Calculated properties

formula & space group & case & theory & remark & result & lab value \\
\hline
SnCuIn$_2$ & Fm$\bar{3}$m, no. 225 & - & PBE & doubtful: it includes the strain energy of another functional's geometry & energy of formation 0.25 eV per atom & - \\
InSn & Cmme & at 0.5 GPa & PBEsol & - & computed band gap 0.00 eV & InSn (phase not stated) at ambient pressure: band gap = 0 eV (a metal, no gap) \\
ordered In$_{0.5}$Ga$_{0.5}$ & Aem2, no. 39 & -1.2% uniaxial strain along [001] & LDA & - & volume 22.8 Å³ per atom & - \\
AlInBN$_3$ & P3m1, no. 156 & - & WC & - & hole mass (harmonic mean over directions) 0.535 m_e & - \\
δ-WN & - & -0.75% uniaxial strain along [11-20] & PBEsol & - & volume 10.0 Å³ per atom & unstrained WN (P-6m2): volume = 10.23 Å³/atom (diffraction) \\
M'-TaLuO$_4$ & P2/c, no. 13 & +1% uniaxial strain along [010] & PBEsol & - & volume 11.9 Å³ per atom & unstrained TaLuO4 (P2/c): volume = 11.92 Å³/atom (diffraction) \\
SbBiO$_4$ & Cmcm, no. 63 & - & LDA & - & mean electron mass 0.88 electron masses & - \\
CrVSi$_2$ & P2$_1$, no. 4 & - & PBEsol & - & energy of formation -0.45 eV per atom & - \\
HfZr2N3 & P21/m & +1% uniaxial strain along [100] & PET-OMat-S (machine-learned potential) & - & energy relative to the unstrained cell 1.043 meV/atom; uniaxial stress, positive in tension 2.799 GPa & - \\
Lu4OsFe6Ge6 & Im-3m & - & PBE & - & energy of formation -0.43 eV per atom & - \\
ThCN & C2/m & +2% biaxial strain in the (100) plane, other dimensions held & r2SCAN+SOC & - & computed band gap 1.94 eV & - \\
PbSc2B2O7 & R32 & -1% uniaxial strain along [0001] & r2SCAN & - & volume 16.8 Å³ per atom & - \\
NbAg$_2$NaS$_4$ & I$\bar{4}$2m, no. 121 & - & LDA & - & computed smallest direct gap 0.866 eV & - \\
Se$_2$S & C2, no. 5 & - & PBE+D3(BJ) & without LO-TO splitting & top optical phonon 305 cm⁻¹ & - \\
Ti$_3$WSi$_4$ & Pm, no. 6 & - & PBEsol & - & shortest distance from Si to its first shell of neighbours 2.386 Å; longest distance from Si to its first shell of neighbours 2.721 Å & - \\
Sn$_3$Zn$_3$Pt$_4$ & P2/m, no. 10 & - & LDA (VWN) & - & density of states within about 0.2 eV of the Fermi level 0.285 states/eV per atom & - \\
InAlCdTe$_4$ & I$\bar{4}$, no. 82 & - & PBE & - & energy of formation -0.43 eV per atom & - \\
CaZn2NSb & Pmmm & at 4.5 GPa & PBEsol & - & density of states within about 0.2 eV of the Fermi level 0.271 states/eV per atom & - \\
Fe$_2$YSi$_2$ & I4/mmm, no. 139 & -1% biaxial strain in the (001) plane & PBEsol & - & strain normal to the (001) plane 1.031 % & - \\
MoNbN$_2$ & P$\bar{3}$m1, no. 164 & +2% uniaxial strain along [0001] & PBE & - & lattice constant a 2.883 Å; lattice constant c 5.882 Å; density 8.507 g/cm³; mean distance to the nearest neighbour 2.211 Å; shortest distance from Nb to its first shell of neighbours 2.240 Å; longest distance from Nb to its first shell of neighbours 2.240 Å & - \\
PbSnTe2 & Pmma & -1% biaxial strain in the (001) plane & PET-OMat-S (machine-learned potential) & - & volume 34.5 Å³ per atom & - \\
Si$_2$CGe & P$\bar{4}$m2, no. 115 & - & PET-OMAD-S (machine-learned potential) & - & volume 15.0 Å³ per atom & - \\
MgZnFe2F10 & C2 & - & WC & not the ground state & largest spin moment on one atom 3.867 μB & - \\
ReNaO$_4$ & I4$_1$/amd, no. 141 & - & PBEsol & - & density 4.537 g/cm³; lattice constant a 6.181 Å; lattice constant c 10.47 Å; mean distance from the Na site to its 4 nearest neighbours 2.316 Å & ReNaO4 (I41/a): density = 5.39 g/cm³ (298 K) \\